With PET-OMAD-S (machine-learned potential), we obtain for Mo2ZnC in R3m a formation enthalpy of -0.06 eV per atom.
With HSE06, we obtain for ZnCu₂Ca₂O₂S₂ in I4/mmm (+3% biaxial strain in the (100) plane) a calculated band gap of 2.13 eV.
With EV93, we obtain for C6H22Br4N2Sn in P-1 (at 3 GPa) an effective mass of electrons of 1.36 m_e.
With revTPSS, we obtain for CuPdTi₄ in P4/mmm (remark: doubtful: it includes the strain energy of another functional's geometry) a formation enthalpy of -0.27 eV per atom.
Calculations on Zn₅CdMgO₇ in R3m (at 5 GPa) with PET-MAD-S 1.6 (machine-learned potential) yield a volume of 11.9 Å³/atom.
Calculations on ZnTi₂Zr₂ in Cmmm (on the lattice of Zr2Ti2Ag) with PET-OMat-S (machine-learned potential) yield a G_VRH of 23.11 GPa, an E_VRH of 63.11 GPa, a Voigt-Reuss-Hill Poisson ratio ν_VRH of 0.365, a polycrystalline P-wave velocity of 4.342 km/s, an aggregate shear-wave velocity VS of 1.999 km/s and a θD from the mean sound velocity of 248.2 K.
Calculations on Fe8Si in I4/mmm (no spin) with HSE06 yield a calculated band gap of 0.00 eV.
With PET-OMAD-S (machine-learned potential), we obtain for Pb7Bi2 in P-31m (-2.4% biaxial strain in the (0001) plane, other dimensions held) an E_strained − E_unstrained of 11.39 meV/atom and a mean biaxial stress (tension positive) of -2.715 GPa.
Calculations on AlGa₇Te₂Se₆ in P3m1 with r2SCAN0 yield a calculated band gap of 2.42 eV.
Calculations on SnIn₇Au₄Rh₂ in Pm with PBEsol yield an electronic density of states near the Fermi level (within about 0.4 eV) of 0.389 states/eV per atom.
Calculations on Ti₂GeN in P6₃/mmc (+6.75% shear strain between [0001] and [1-100]) with WC yield an electronic density of states near the Fermi level (within about 0.2 eV) of 0.546 states/eV per atom.
Calculations on Sn2GeS6 in R-3 (at 3 GPa) with r2SCAN+rVV10 yield a lattice parameter a of 6.144 angstrom, a cell length c of 16.78 angstrom, a mass density of 4.564 g/cm³, an average nearest-neighbor distance ⟨dNN⟩ of 2.442 angstrom, a shortest Ge–X distance (X in the first shell) of 2.413 angstrom and a distance from germanium to the furthest atom in its first coordination sphere of 2.413 angstrom.
Calculations on VWS₂Se₂ in P6̄m2 with HSEsol yield a calculated band gap of 0.00 eV.
With SevenNet-l3i5 (machine-learned potential), we obtain for CuNi₃Ir₃ in Cm a lowest optical-branch frequency at the BZ center (negative for an imaginary mode) of 75.53 cm-1.
With LDA, we obtain for CrSCl in Pmmn (-1% biaxial strain in the (001) plane) (remark: doubtful: the gap is so narrow that the bands may be crossed or inverted) a calculated band gap of 0.12 eV.
With PBEsol+DMFT, we obtain for Fe3Co2 in P-3m1 (-1.5% biaxial strain in the (0001) plane) a highest long-lived on-site d-electron moment in the paramagnetic (PM) phase of 2.305 μB and a largest instantaneous d-shell magnetic moment of 2.606 μB.
With HISS, we obtain for InCuTe₂ in Pmn2₁ (-3% biaxial strain in the (001) plane) a calculated band gap of 0.68 eV. Experimentally, unstrained InCuTe2 (I-42d) has a band gap of 0.97 eV (single crystal, 293 K, absorption edge from transmission and reflection).
Calculations on Lu₄SbSe₃ in I4/mmm with HSE06 yield a calculated band gap of 0.00 eV.
With optB88-vdW, we obtain for CrAu5 in C2/m a formation enthalpy of 0.04 eV per atom.
With r2SCAN+rVV10, we obtain for Sn₈AuNi in C222 (remark: doubtful: it includes the strain energy of another functional's geometry) a formation enthalpy of -0.04 eV per atom.
With SOGGA, we obtain for Hg₄BeSe₅ in I4̄ (+1.6% biaxial strain in the (100) plane, other dimensions held) an E_strained − E_unstrained of 4.762 meV/atom and a mean biaxial stress (tension positive) of 1.850 GPa.
With r2SCAN, we obtain for Ga₅NiEr in P4/mmm (on the lattice of ScNiGa5) a bulk modulus B0 of 113 GPa.
Calculations on Ag₇Pt₃ in C2/m (-0.75% biaxial strain in the (001) plane) with HSE06 yield a calculated band gap of 0.00 eV.
Calculations on MgPd5Cd2 in I4/mmm (on the lattice of MgPd5Zn2) with HSE06 yield a calculated band gap of 0.00 eV.